First-principles data

beta-GaInO<sub>3</sub>
functional: DFT (PBEsol)
volume per atom: 12 Å³ per atom
expt.: GaInO3 (P63/mmc): volume = 11.42 Å³/atom (diffraction)

In2AlP2As in Cm
functional: DFT (PBEsol)
volume per atom: 25 Å³ per atom

CoRuTaTi in P4mm
functional: DFT (PBEsol)
volume per atom: 14 Å³ per atom

ilmenite-type MgSiO<sub>3</sub>
functional: r²SCAN+rVV10
volume per atom: 9 Å³ per atom
expt.: volume = 8.75 Å³/atom (diffraction)

Nb<sub>3</sub>Ta<sub>3</sub>P<sub>4</sub>N<sub>2</sub> in C2
functional: DFT (PBE)
volume per atom: 14 Å³ per atom

Ga<sub>2</sub>AlSc<sub>3</sub>N<sub>6</sub> in C2/m
functional: MACE-MPA-0 (machine-learned potential)
volume per atom: 11 Å³ per atom

alpha-AlLiO<sub>2</sub> in R-3m
functional: SevenNet-l3i5 (machine-learned potential)
volume per atom: 8 Å³ per atom
expt.: AlLiO2 (P41212): volume = 10.52 Å³/atom (diffraction)

CsO<sub>3</sub>Cl in Pmn2<sub>1</sub>
functional: MACE-MPA-0 (machine-learned potential)
remark: doubtful: it relaxed to a cell whose proportions differ from the given one's by over 8%
volume per atom: 23 Å³ per atom
expt.: CsO3Cl (R3m): volume = 19.67 Å³/atom (298 K, diffraction)

Al<sub>4</sub>As<sub>3</sub>P in P-43m
functional: WC
volume per atom: 23 Å³ per atom

Al<sub>3</sub>CuNiPt in P4mm
functional: DFT (PBEsol)
volume per atom: 13 Å³ per atom

tetragonal RuSrO<sub>3</sub> in I4/mcm
functional: DFT (PBE)
volume per atom: 12 Å³ per atom
expt.: RuSrO3 (Pnma): volume = 12.08 Å³/atom (diffraction)

SnSiO<sub>4</sub> in I4<sub>1</sub>/amd
functional: rigid-ion Morse (force field)
volume per atom: 11 Å³ per atom

Si<sub>3</sub>Ge<sub>5</sub> in P-43m
functional: PET-MAD-S 1.6 (machine-learned potential)
volume per atom: 22 Å³ per atom

alpha-Ga2O3 in R-3c
functional: r²SCAN+D3(BJ)
volume per atom: 10 Å³ per atom
expt.: Ga2O3 (C2/m): volume = 10.44 Å³/atom (273 K, diffraction)

Sb<sub>2</sub>S<sub>2</sub>Te in C2/m
functional: PET-MAD-S 1.6+D3(BJ) (machine-learned potential)
volume per atom: 27 Å³ per atom

AlV<sub>2</sub>B<sub>2</sub> in Cmmm
functional: MACE-MPA-0 (machine-learned potential)
volume per atom: 10 Å³ per atom

CdHgSeTe in P3m1
functional: PET-OMat-S (machine-learned potential)
volume per atom: 34 Å³ per atom

GaLiI<sub>4</sub> in P-4m2
functional: rev-vdW-DF2
volume per atom: 35 Å³ per atom

SnGe<sub>3</sub>Se<sub>4</sub> in Pm-3m
functional: optB88-vdW
volume per atom: 25 Å³ per atom

AsSbCl₃I₃ in P3
functional: r²SCAN+D3(BJ)
volume per atom: 38 Å³ per atom

MgZn2O3 in Cm
functional: DFT (PBE)
volume per atom: 12 Å³ per atom

Ga<sub>2</sub>InAl<sub>3</sub>Se<sub>4</sub>S<sub>2</sub> in Cm
functional: PET-OMat-S+D3(BJ) (machine-learned potential)
volume per atom: 24 Å³ per atom

Ga<sub>3</sub>In<sub>2</sub>AlAs<sub>6</sub> in P31m
functional: DFT (PBEsol)
volume per atom: 24 Å³ per atom

NiCo<sub>3</sub>SiGe in Pm
functional: DFT (PBEsol)
volume per atom: 11 Å³ per atom